Simulation summary

DFT (r2SCAN) gives YTi$_{2}$Ge$_{2}$ (I4/mmm) a total magnetic moment per atom of 0.0 Bohr magnetons per atom.

DFT (r2SCAN) predicts that CuZnF$_{6}$ (R-3) has a total magnetic moment per atom of 0.1 Bohr magnetons per atom.

DFT (r2SCAN) predicts that Ca$_{2}$LaNiPt$_{8}$ (R-3m) has a total magnetic moment per atom of 0.0 Bohr magnetons per atom.

DFT (r2SCAN) predicts that YFe4Si (Cmmm) has a total magnetic moment per atom of 0.0 Bohr magnetons per atom.

DFT (r2SCAN) gives K$_{3}$InF$_{7}$ (Cm) a total magnetic moment per atom of 0.1 Bohr magnetons per atom.

DFT (r2SCAN) predicts that CrMnFe14 (Cmmm) has a total magnetic moment per atom of 2.3 Bohr magnetons per atom.

DFT (r2SCAN) gives EuTiO$_{3}$Cl (C2/m) a total magnetic moment per atom of 1.0 Bohr magnetons per atom.

r2SCAN+U gives natrochalcite-type NaNi$_{2}$H$_{3}$S$_{2}$O$_{10}$ a total magnetic moment per atom of 0.2 Bohr magnetons per atom.

DFT (r2SCAN) predicts that Ce$_{6}$Mg$_{23}$Si (Fm-3m) has a total magnetic moment per atom of 0.3 Bohr magnetons per atom.

r2SCAN+rVV10 gives Rb$_{2}$FeCrSe$_{4}$ (Fddd) a total magnetic moment per atom of 0.0 Bohr magnetons per atom.

r2SCAN+U gives RbFeScF$_{6}$ (C2) a total magnetic moment per atom of 0.4 Bohr magnetons per atom.

DFT (r2SCAN) gives La$_{2}$Co$_{2}$Cu (Immm) a total magnetic moment per atom of 0.0 Bohr magnetons per atom.

DFT (r2SCAN) gives Nb$_{2}$V$_{3}$W$_{6}$ (C2/m) a total magnetic moment per atom of 0.0 Bohr magnetons per atom.

r2SCAN+rVV10 predicts that Sr4BiTe3 (Pm-3m) has a total magnetic moment per atom of 0.0 Bohr magnetons per atom.

r2SCAN+U gives CsNiRhF$_{6}$ (P312) a total magnetic moment per atom of 0.2 Bohr magnetons per atom.

r2SCAN+U gives Rb$_{3}$CuF$_{5}$ (P4/mbm) a total magnetic moment per atom of 0.1 Bohr magnetons per atom.

DFT (r2SCAN) gives La$_{5}$Mg (P4/mmm) a total magnetic moment per atom of 0.0 Bohr magnetons per atom.

DFT (r2SCAN) predicts that La2CoSi (P21/m) has a total magnetic moment per atom of 0.0 Bohr magnetons per atom.

DFT (r2SCAN) predicts that HfTaFeCo (F-43m) has a total magnetic moment per atom of 0.5 Bohr magnetons per atom.

r2SCAN+U predicts that SrCr$_{2}$(P$_{2}$O$_{7}$)$_{2}$ (P-1) has a total magnetic moment per atom of 0.3 Bohr magnetons per atom.

DFT (r2SCAN) gives GdRuO3 (Pnma) a total magnetic moment per atom of 0.0 Bohr magnetons per atom.

r2SCAN+U gives Ca$_{2}$NbVO$_{6}$ (P2$_{1}$/c) a total magnetic moment per atom of 0.0 Bohr magnetons per atom.

DFT (r2SCAN) predicts that Mn2Co2NiIrAl2 (P-4m2) has a total magnetic moment per atom of 1.1 Bohr magnetons per atom.

DFT (r2SCAN) predicts that Ba$_{6}$NpO$_{8}$ (Fm-3m) has a total magnetic moment per atom of 0.0 Bohr magnetons per atom.

DFT (r2SCAN) predicts that HfFeAl (Imma) has a total magnetic moment per atom of 0.5 Bohr magnetons per atom.

DFT (r2SCAN) gives Sc3Zr3RhTe2 (P-62m) a total magnetic moment per atom of 0.1 Bohr magnetons per atom.

DFT (r2SCAN) predicts that LaY$_{4}$ (I4/m) has a total magnetic moment per atom of 0.0 Bohr magnetons per atom.

DFT (r2SCAN) gives ordered Zr$_{0.25}$Ti$_{0.75}$Zn$_{2}$ (P3m1) a total magnetic moment per atom of 0.4 Bohr magnetons per atom.

DFT (r2SCAN) gives CaAcOsO6 (P312) a total magnetic moment per atom of 0.1 Bohr magnetons per atom.

r2SCAN+rVV10 predicts that NpAsTe (P2$_{1}$/m) has a total magnetic moment per atom of 0.0 Bohr magnetons per atom.

DFT (r2SCAN) gives Fe3Ga4 (C2/m) a total magnetic moment per atom of 0.0 Bohr magnetons per atom. Experimentally, it has a net moment of 0.643 μB/atom (at a low temperature, from the saturation magnetisation, on a single crystal).

DFT (r2SCAN) gives Ta$_{2}$MoFe (P4/mmm) a total magnetic moment per atom of 0.0 Bohr magnetons per atom.